rhombohedral Cd₅Se₄Te (R3m) by HSE → mean atomic volume 30.2 Å³/atom
cubic AuNi₄Lu (F-43m) by PET-OMat-S (machine-learned potential) → formation energy -0.42 eV per atom
KInO2 (P63/mmc), -1% biaxial strain in the (11-20) plane by r²SCAN → mean atomic volume 14.3 Å³/atom
triclinic Bi₄O₇ (P-1), +1% (001) biaxial strain by r²SCAN → static dielectric constant 36.4
C54-TiSi₂, -3.6% (001) biaxial strain by MS-PBEl → mean atomic volume 13.2 Å³/atom [lab value: unstrained TiSi2 (Fddd): volume 14.14 Å³/atom (diffraction)]
cubic Pd (Fm-3m), ε = +1.6% along [111], all other strain components zero by GGA-PBEsol → room-temperature resistivity 8.5 μΩ cm [lab value: unstrained Pd (Fm-3m): resistivity 10.8 μΩ cm (293 K)]
tetragonal AlAuNb (I4mm) by GGA-PBEsol → room-temperature resistivity 45.0 μΩ cm
rhombohedral CdPb₄STe₄ (R3m), +2.4% shear deformation between [11-20] and [1-100] by GGA-PBEsol → E_strained − E_unstrained 1.120 meV/atom, shearing stress 0.494 GPa
rhombohedral Lu₂AsBi (R-3m) by optB88-vdW → mean atomic volume 26.3 Å³/atom
rhombohedral ZnCd₄S₄Se (R3m), +1.2% (0001) biaxial strain by r²SCAN → lowest zone-center optical phonon frequency (negative if imaginary) 29.26 cm^-1, one-third of the trace of the high-frequency dielectric tensor 5.705, n_avg (long-wavelength limit, mean over directions) 2.389
hexagonal LiSrAs (P6₃/mmc) by r2SCAN+rVV10 → electron effective mass 0.42 m_e
orthorhombic Zn₆SeSTe₄ (I222), under biaxial strain of -2.4% in the (010) plane, other dimensions fixed by HSE → lowest zone-center optical phonon frequency (negative if imaginary) 47.02 cm^-1
cubic WC, lattice parameters set to TiC values by optB88-vdW (remark: without LO-TO splitting) → highest-frequency Γ mode without LO–TO splitting 436 cm^-1
trigonal TlMgSbCl₆ (P312) by DFT-LDA (remark: doubtful: it relaxed to a cell whose proportions differ from the given one's by over 8%) → isotropic shear modulus μ (Hill approximation) 6.32 GPa, VRH-averaged elastic modulus E 17.38 GPa, elastic tensor component C11 44.32 GPa, elastic tensor component C12 31.99 GPa, elastic tensor component C13 18.20 GPa, elastic tensor component C33 18.78 GPa
monoclinic InSbSTe₂ (C2/m) by rVV10 → mean atomic volume 30.4 Å³/atom
h-BN (P6₃/mmc), P = 6 GPa by HSE → theoretical direct band gap 5.744 eV [lab value: BN (hexagonal (layered), P63/mmc): smallest direct gap 6.42 eV (film, 300 K, photocurrent excitation spectroscopy)]
Rb2PdCuF6 (Fm-3m) by SevenNet-l3i5 (machine-learned potential) → formation energy -2.02 eV per atom
tetragonal Zr₂SrKO₆ (P4/mmm) by GGA-PBEsol → mean atomic volume 14.3 Å³/atom
tetragonal CuBa₃N₂O (P4/mmm) by DFT-LDA → formation energy -1.43 eV per atom
monoclinic MoAs₂ (C2/m) by r²SCAN → mass density 8.008 g/cm^3, average nearest-neighbor distance ⟨dNN⟩ 2.545 Å, a-axis lattice constant 9.072 Å, b-axis length 3.329 Å, c 7.744 Å, lattice parameter β (conventional cell) 119.3 deg [lab value: a = 9.064, c = 7.718 Å (monoclinic, single crystal, X-ray diffraction, on the paper's own axes)]
BiSb3Se6 (Pm) by r2SCAN+D3(BJ) → electron effective mass 0.14 m_e
rhombohedral InCdPTe (R3m) by GGA-PBEsol (remark: without LO-TO splitting) → highest-frequency Γ mode without LO–TO splitting 288 cm^-1
Rh3Pd3Zn3In2Ga (Cmm2) by HSE → mean atomic volume 14.9 Å³/atom
tetragonal Al₂CuRh (P4/mmm) by GGA-PBEsol → electronic density of states near the Fermi level (within about 0.2 eV) 0.292 states/eV per atom, avg. Fermi velocity vF 7.305 10⁵ m/s, isotropic shear modulus μ (Hill approximation) 72.82 GPa, VRH-averaged elastic modulus E 190.6 GPa, polycrystalline Poisson's ratio ν (Hill average) 0.309, longitudinal sound speed in the polycrystalline material 6.126 km s⁻¹
orthorhombic GaAuV₄ (Cmmm) by GGA-PBEsol → formation energy -0.09 eV per atom
Zn2Si2P2SbAs (C2) by GGA-PBEsol → longitudinal sound speed in the polycrystalline material 5.585 km s⁻¹, polycrystalline shear wave velocity 3.198 km s⁻¹, Debye characteristic temperature from elastic data 382.1 K
tetragonal Al₃AgFeMn (I4/mmm) by PBEsol+SOC → magnetic moment 0.38 μB/atom
tetragonal Ga₅AsSb₄ (I-4m2) by PET-OMAD-S (machine-learned potential) → isotropic shear modulus μ (Hill approximation) 27.95 GPa, VRH-averaged elastic modulus E 70.90 GPa, elastic tensor component C11 94.10 GPa, elastic tensor component C12 21.11 GPa, elastic tensor component C13 38.41 GPa, elastic tensor component C33 75.13 GPa
Hg2Pb2AsP2Sb (C2), on the lattice of Cd2Pb2AsP2Sb by r2SCAN+rVV10 → theoretical band-gap energy 0.00 eV
rhombohedral InYAg₂I₆ (R3) by DFT-LDA → mean atomic volume 34.2 Å³/atom
rhombohedral Al₂InScN₄ (R-3m) by SCAN → mean atomic volume 10.1 Å³/atom
CaRhGe3 (I4mm) by BEEF-vdW → electronic density of states near the Fermi level (within about 0.2 eV) 0.371 states/eV per atom